First-principles data

* PbSe (Cmcm): HSE06 calculated bandgap 1.33 eV; vs experiment: PbSe (Fm-3m): band gap 0.27 eV (powder, diffuse reflectance)
* Na$_{3}$GeTaSi$_{3}$O$_{12}$ (Cc): DD-RSH-CAM with spin-orbit coupling calculated bandgap 8.06 eV
* cubic strontium zirconium oxide (Pm-3m): PBE0 calculated bandgap 5.64 eV
* La$_{3}$Ga$_{3}$Al$_{2}$SnO$_{14}$ (P321): r²SCANh calculated bandgap 5.41 eV
* CrTeBr (Pmmn): HSE06 calculated bandgap 0.00 eV
* Ag$_{2}$BeSiTe$_{4}$ (I-4): HSEsol calculated bandgap 1.71 eV
* Cs2LiIr(CN)6 (Fm-3m): DD-r²SCANH with spin-orbit coupling calculated bandgap 8.41 eV
* Mg$_{2}$Ti$_{3}$O$_{8}$ (P31c): DD-RSH-CAM calculated bandgap 5.94 eV
* ScAl$_{3}$N$_{4}$ (Cm): evGW0 calculated bandgap 5.62 eV
* CuMg2InS4 (Pmn21): HSE06 calculated bandgap 2.50 eV
* ZnSiAsP (I2$_{1}$2$_{1}$2$_{1}$): DD-RSH-CAM with spin-orbit coupling calculated bandgap 1.81 eV
* Tl$_{2}$CdSiTe$_{4}$ (I-42m): HSE06 calculated bandgap 1.06 eV
* LiNi3O4 (C2/m): HSE06 calculated bandgap 1.84 eV
* HgO (mercury oxide) (P3$_{2}$21): HSE06+D3 calculated bandgap 2.69 eV; vs experiment: HgO (Pnma): band gap 2.19 eV (photoconductivity)
* Ca$_{3}$SbBO$_{3}$ (P6$_{3}$/mmc): HSE06 calculated bandgap 2.91 eV
* Ti$_{2}$Mo$_{3}$ (I4/mmm): r2SCAN calculated bandgap 0.00 eV